First-principles data

| formula | space group | case | method | remark | result | experiment |
|---|---|---|---|---|---|---|
| AlFeCo2 | Fm-3m, cubic | - | PBEsol+DMFT | - | largest local d moment surviving at long times in the paramagnet 2.564 μ_B; maximum short-time (τ = 0) d-shell moment 2.777 μ_B | - |
| GaAgSeS | Pc, monoclinic | - | r2SCANh | doubtful: it includes the strain energy of another functional's geometry | ΔE_mix vs. Pna21 AgGaS2 and Pna21 AgGaSe2 4.255 meV/atom | - |
| ZnSrSb2 | I4/mmm, tetragonal | (100)-oriented surface, thickness t = 10.9 Å | r2SCAN+D3(BJ)+SOC | doubtful: it includes the strain energy of another functional's geometry | E_surf 0.80 J/m2 | - |
| Al2AuAgO4 | P-6m2, hexagonal | (11-20)-oriented surface, thickness t = 4.3 Å | HSE06 | - | ionisation energy 5.04 eV | - |
| FePt2Ni | I-4m2 | - | AM05 | - | magnetic moment 1.07 μB per atom | - |
| Hg4BeTe5 | - | (010)-cut slab, ca. 9 Å thick, in the ordered crystal's own setting | HSE12 | - | calculated minimum direct energy gap 1.819 eV | - |
| O3-CoNaO2 | R-3m, rhombohedral | - | PBEsol | - | atomic volume 9.3 Å³/atom | - |
| 1T-NbS2 | - | - | r2SCAN+rVV10 | - | electronic DOS in a window of about ±0.4 eV centered on the Fermi energy 0.522 states/eV per atom | - |
| ScRhNiSi3 | C2/m | - | vdW-DF-cx | - | electronic DOS in a window of about ±0.4 eV centered on the Fermi energy 0.377 states/eV per atom | - |
| Ga3AlN2PSb | Imm2, orthorhombic | - | r2SCAN | - | atomic volume 16.9 Å³/atom | - |
| Pd4Zn2GaSn | P4/mmm | neutral Sn-on-Pd antisite, 32-atom cell, from the pure elements | PBEsol | - | E_form 2.15 eV | - |
| CaGa3Al | I4mm | neutral Ga-on-Al antisite, 25-atom cell | HSE06 | - | electronic DOS in a window of about ±0.4 eV centered on the Fermi energy 0.186 states/eV per atom | - |
| Cr3Ir | Pm-3n | Mg substituting for Ir, 25% Mg | r2SCAN | doubtful | mean dopant-site bond length (CN = 12) 2.637 Å | - |
| MgCa3Sr | Pm-3m, cubic | Zn substituting for Mg (ZnMg), 1 of 6 replaced | r2SCAN+rVV10 | - | electronic DOS in a window of about ±0.4 eV centered on the Fermi energy 0.984 states/eV per atom | - |
| Nb4TaSi3 | C2/c, monoclinic | neutral antisite Nb on the Ta sublattice (NbTa), 32-site supercell, all Δμ = 0 relative to the elemental phases | SOGGA | doubtful: it includes the strain energy of another functional's geometry | E_form -0.12 eV | - |
| ordered Mg0.5Zn0.5O | P4/nmm, tetragonal | (100)-oriented surface, thickness t = 6.0 Å | HSE06 | - | E_surf 1.89 J/m2 | - |
| ZnPd7Sb2As2 | I4/mmm, tetragonal | - | GAM | doubtful: it includes the strain energy of another functional's geometry | E_form -0.22 eV/atom | - |
| Al2Ge2O7 | C2/c | - | HSE06@PBE | - | calculated minimum direct energy gap 5.604 eV | - |
| Sn3Hf2Se10 | C2/m, monoclinic | - | rVV10 | - | a-axis lattice constant 13.77 Å; lattice parameter b 3.866 Å; c-axis lattice parameter 15.11 Å; mass per unit volume 6.223 g/cm³; mean distance to the closest neighbouring atom 2.736 Å; conventional unit-cell parameter β 94.67 deg | - |
| NiCoMo2Si2 | R3m, rhombohedral | (11-20)-oriented surface, thickness t = 7.7 Å | HSE12s | - | electronic DOS in a window of about ±0.2 eV centered on the Fermi energy 0.613 states/eV per atom | - |
| InNi2Cu | Cmcm, orthorhombic | - | r2SCAN | - | E_form -0.07 eV/atom | - |
| CaTiO3 | Imma | neutral O vacancy (3-fold site), 40-atom cell | SCAN+rVV10 | doubtful: the moment doesn't fit the electron count, so bands are partly filled on this k-mesh | calculated largest energy gap near the Fermi level 2.372 eV; calculated energy gap between occupied and unoccupied states 0.000 eV | undoped CaTiO3 (Pnma): band gap = 3.51 eV (powder, 295 K, UV-vis) |
| AuRh2La2 | P4/mbm, tetragonal | neutral Au-site vacancy (VAu), 30-site supercell, all Δμ = 0 relative to the elemental phases | PBEsol | - | E_form 1.96 eV | - |
| MnCo2Ge | Fm-3m | - | PBEsol+DMFT | - | largest local d moment surviving at long times in the paramagnet 3.402 μ_B; maximum short-time (τ = 0) d-shell moment 3.580 μ_B | - |